GaAlAsSb (R3m) by LDA -> cell volume per atom 25.2 Å^3/atom
Sn3SiO8 (R-3) by MACE-MPA-0 (machine-learned potential) -> cell volume per atom 10.4 Å^3/atom
Sr2HfSnO6 (C2/m) by PBE -> cell volume per atom 13.8 Å^3/atom
CdZnSeTe (P3m1) by PBE -> cell volume per atom 29.3 Å^3/atom
ScAuZn (P6_3/mmc) by PET-MAD-S 1.6 (machine-learned potential) -> cell volume per atom 17.8 Å^3/atom
21R-carborundum (R3m) by PBE -> cell volume per atom 10.5 Å^3/atom [experiment: SiC (P3m1): volume 10.35 Å³/atom (diffraction)]
Ni2InSb (Pmn2_1), -4.5% [001] uniaxial strain by LDA -> cell volume per atom 15.5 Å^3/atom
ZrSiSe4 (P-4m2), under 0.5 GPa by r2SCAN -> cell volume per atom 23.2 Å^3/atom
strontium digallide (P6/mmm) by r2SCAN -> cell volume per atom 25.8 Å^3/atom
kesterite-type copper zinc tin selenide by PET-OMAD-S+D3(BJ) (machine-learned potential) -> cell volume per atom 21.9 Å^3/atom [experiment: Cu2ZnSnSe4 (I-42m): volume 22.93 Å³/atom (diffraction)]
Mg2CdZn5O8 (Cm), (001) plane strained biaxially by +0.5% by r2SCAN -> cell volume per atom 12.4 Å^3/atom
triniobium germanide (Pm-3m) by LDA -> cell volume per atom 16.3 Å^3/atom [experiment: Nb3Ge (Pm-3n): volume 17.25 Å³/atom (diffraction)]
Ta2Nb4O15 (Cm) by SevenNet-l3i5 (machine-learned potential) -> cell volume per atom 13.4 Å^3/atom
Pb2ZrSnO6 (P4mm) by r2SCAN -> cell volume per atom 14.2 Å^3/atom
TaRuIrCo (Pmmm), -1.6% [100] uniaxial strain by r2SCAN -> cell volume per atom 13.8 Å^3/atom
Fe2Ni5 (R-3m) by EAM (force field) -> cell volume per atom 10.9 Å^3/atom
GaAlBN3 (P3m1) by rev-vdW-DF2 -> cell volume per atom 9.1 Å^3/atom
Sc2V2PtCu (P4/mmm) by PET-OMAD-S (machine-learned potential) -> cell volume per atom 15.9 Å^3/atom
HfZrSe4 (R-3m), (0001) plane strained biaxially by -0.5% by PBEsol -> cell volume per atom 20.9 Å^3/atom
cubic Laves phase SrPd2 (Fd-3m) by RPBE -> cell volume per atom 21.5 Å^3/atom [experiment: volume 19.77 Å³/atom (diffraction)]
disilver carbonate (C2/m) by PET-OMAD-S (machine-learned potential) -> cell volume per atom 12.7 Å^3/atom [experiment: Ag2CO3 (P21/m): volume 12.57 Å³/atom (diffraction)]
GaInO3 (R32) by SevenNet-0 (machine-learned potential) -> cell volume per atom 11.6 Å^3/atom [experiment: GaInO3 (P63/mmc): volume 11.42 Å³/atom (diffraction)]
HfO2 (P42/nmc) by PBEsol -> cell volume per atom 10.9 Å^3/atom [experiment: HfO2 (P21/c): volume 11.53 Å³/atom (diffraction)]
Ga4Sb3Bi (P-43m), (001) plane strained biaxially by +2.4% by PET-OMAD-S (machine-learned potential) -> cell volume per atom 29.9 Å^3/atom